First-principles data

1. Ga4CO4 (space group Cmc21, no. 36): HSE06@PBE calculated band gap 4.2 eV
2. CoPd(100) slab (space group Pmmn, no. 59), 6.6 Å slab: PBEsol calculated band gap 0.0 eV [experimental value: bulk Pd0.5Co0.5 (alloy): band gap 0 eV (metallic, no gap)]
3. Co3Cu2 (space group Immm, no. 71): PBE calculated band gap 0.0 eV
4. Ga5N2SbAs2 (space group P1, no. 1): PBEsol calculated band gap 0.0 eV
5. anatase-type tin dioxide(001) slab, 20.8 Å slab: HSE06 (remark: doubtful: the step to a band edge, which was taken from another method's bands, may not hold here) calculated band gap 1.3 eV [experimental value: bulk SnO2 (P42/mnm): optical gap 3.63 eV (powder, diffuse reflectance)]
6. SnPtSe4 (space group P2/m, no. 10): LDA calculated band gap 0.0 eV
7. rutile (titanium dioxide), (001) facet, 8.9 Å slab: HSEsol calculated band gap 4.0 eV [experimental value: bulk TiO2 (rutile, P42/mnm): band gap 3.0 eV (direct)]
8. BeZn3S3Se (space group P3m1): PBEsol calculated band gap 1.9 eV
9. HfZrO4 (space group P21), (100) surface, 15.1 Å film: HSE06@PBE calculated band gap 5.3 eV
10. rock-salt magnesium oxide(110) slab, 4.5 Å slab: HSEsol calculated band gap 2.6 eV [experimental value: bulk MgO (Fm-3m): band gap 7.8 eV (direct)]
11. ScInAlN3 (space group P3m1, no. 156): PBEsol calculated band gap 1.6 eV
12. CdHg2Zn2Te5 (space group Cm), (010) surface, 4.4 Å film: HSE06@PBE calculated band gap 2.6 eV
13. monazite-type lead chromate(001) slab, 6.9 Å slab: AM05 (remark: doubtful) calculated band gap 2.0 eV [experimental value: bulk PbCrO4 (monazite, monoclinic P21/n, P21/c): band gap 2.3 eV (optical absorption)]
14. CuZnH3 (space group Pm-3m, no. 221): PBEsol calculated band gap 0.0 eV
15. tetragonal hafnium oxide(100) slab, 7.2 Å slab: PBE calculated band gap 3.8 eV [experimental value: bulk HfO2 (monoclinic, P21/c): band gap 5.7 eV]
16. K2CdZnBi2(11-20) slab (space group P-6m2, no. 187), 9.6 Å slab: HSE06 calculated band gap 1.1 eV